{"formula": "β-lead monoxide", "sg": "Pbcm, orthorhombic", "xc": "r²SCAN+D3(BJ)", "computed VBM–CBM gap [eV]": 2.45, "experiment": "band gap 2.8 eV (massicot)"}
{"formula": "tungsten dioxydifluoride (WO2F2)", "sg": "Cc, monoclinic", "case": "atomically thin sheet, 2L", "xc": "hybrid DFT (HSE06)", "computed VBM–CBM gap [eV]": 3.57}
{"formula": "ordered Mg0.25Cd0.75Te0.25Se0.75", "sg": "R3m, rhombohedral", "xc": "HLE17", "computed VBM–CBM gap [eV]": 1.77}
{"formula": "Cd3HgSeTe3", "sg": "Cm", "case": "(010) surface, 9.1 Å film", "xc": "hybrid DFT (HSE06)", "computed VBM–CBM gap [eV]": 1.85}
{"formula": "Sc8SnSiGe2S4", "sg": "C2/m", "xc": "HSE12", "computed VBM–CBM gap [eV]": 0.00}
{"formula": "ordered Mg0.5Zn0.5O", "sg": "P4/nmm, tetragonal", "case": "(100) facet, film thickness 4.5 Å", "xc": "DFT (r2SCAN)", "computed VBM–CBM gap [eV]": 0.43, "experiment": "Mg0.5Zn0.5O (alloy, P63mc): band gap 4.5 eV (film)"}
{"formula": "MgAgF4", "sg": "P21/c", "xc": "DFT (LDA)", "computed VBM–CBM gap [eV]": 0.00}
{"formula": "HfRhPtIn", "case": "thin (100)-oriented layer, ca. 8 Å thick, outermost indium exchanged for lead", "xc": "hybrid DFT (HSE06)", "computed VBM–CBM gap [eV]": 0.00}
{"formula": "InGaSe2", "sg": "Pmm2", "case": "sheet, 1 layer", "xc": "HSE06+D3", "computed VBM–CBM gap [eV]": 2.45}
{"formula": "Ti4IrRh", "sg": "P4/mmm, tetragonal", "xc": "r²SCAN+SOC", "computed VBM–CBM gap [eV]": 0.00}
{"formula": "Sr4Sb2O", "sg": "I4mm, tetragonal", "case": "(100) facet, film thickness 4.9 Å", "xc": "DFT-PBEsol", "computed VBM–CBM gap [eV]": 0.79}
{"formula": "CaPb2SnTe4", "sg": "P4/mmm", "xc": "DD-r²SCANH", "computed VBM–CBM gap [eV]": 1.14}
{"formula": "ZrCuSn", "sg": "Pnma, orthorhombic", "xc": "hybrid DFT (HSE06)", "computed VBM–CBM gap [eV]": 0.00}
{"formula": "Rh2Sn", "sg": "Pnma, orthorhombic", "case": "(001) facet, film thickness 16.0 Å", "xc": "DFT (r2SCAN)", "computed VBM–CBM gap [eV]": 0.00}
{"formula": "MgYTl", "case": "(10-10) film, about 13 Å thick, with In for the outermost Tl", "xc": "r²SCAN+rVV10", "computed VBM–CBM gap [eV]": 0.00}
{"formula": "Sr2PdAg", "sg": "P4/mmm, tetragonal", "xc": "hybrid DFT (HSE06)", "computed VBM–CBM gap [eV]": 0.00}
{"formula": "ordered PtS0.5Te1.5", "sg": "C2/m, monoclinic", "xc": "rVV10", "computed VBM–CBM gap [eV]": 0.00}
{"formula": "Zn5HgSe4Te2", "sg": "P31m, trigonal", "xc": "hybrid DFT (HSE06)", "computed VBM–CBM gap [eV]": 1.52}
{"formula": "PdNi2Sn4", "sg": "R-3m, rhombohedral", "xc": "HISS", "computed VBM–CBM gap [eV]": 0.00}
{"formula": "VPd2Cu", "sg": "P4/mmm", "case": "(110) surface, 5.8 Å film", "xc": "hybrid DFT (HSE06)", "computed VBM–CBM gap [eV]": 0.00}
{"formula": "Mg2Ta2O7", "sg": "P-1, triclinic", "case": "(010) facet, film thickness 5.1 Å", "xc": "hybrid DFT (HSE06)", "computed VBM–CBM gap [eV]": 5.69}
{"formula": "Ni6GaAl5", "sg": "Cmmm, orthorhombic", "case": "(010) facet, film thickness 18.3 Å", "xc": "hybrid DFT (HSE06)", "computed VBM–CBM gap [eV]": 0.00}
{"formula": "ordered Rb0.5Li0.5Br", "sg": "P4/nmm, tetragonal", "xc": "DFT (r2SCAN)", "computed VBM–CBM gap [eV]": 4.67}
{"formula": "LaIrIn2", "sg": "Cmcm, orthorhombic", "case": "(001) facet, film thickness 12.2 Å", "xc": "r²SCAN+SOC", "computed VBM–CBM gap [eV]": 0.00}
{"formula": "ScPtSn", "case": "thin (10-10)-oriented layer, thickness: approx. 8 Å", "xc": "DFT (r2SCAN)", "computed VBM–CBM gap [eV]": 0.00}
{"formula": "KZn4P3", "sg": "R-3m", "xc": "DFT (LDA)", "computed VBM–CBM gap [eV]": 0.35}
{"formula": "TlSe-type KInS2", "xc": "hybrid DFT (HSE06)", "computed VBM–CBM gap [eV]": 3.26}
{"formula": "ErCuGe", "sg": "P63mc, hexagonal", "xc": "hybrid DFT (HSE06)", "computed VBM–CBM gap [eV]": 0.00}
{"formula": "YRuCo2Ga4", "sg": "R-3m, rhombohedral", "case": "(10-10) facet, film thickness 3.5 Å", "xc": "hybrid DFT (HSE06)", "computed VBM–CBM gap [eV]": 0.00}
{"formula": "ordered Cs0.5K0.5MgSb", "sg": "P4mm, tetragonal", "xc": "DD-RSH-CAM", "computed VBM–CBM gap [eV]": 1.86}
{"formula": "CaRhZn", "sg": "Pnma", "case": "(010) surface, 4.4 Å film", "xc": "DFT-PBEsol", "computed VBM–CBM gap [eV]": 0.00}
{"formula": "In8AlGaP6Sb4", "sg": "C2", "xc": "hybrid DFT (HSE06)", "computed VBM–CBM gap [eV]": 0.61}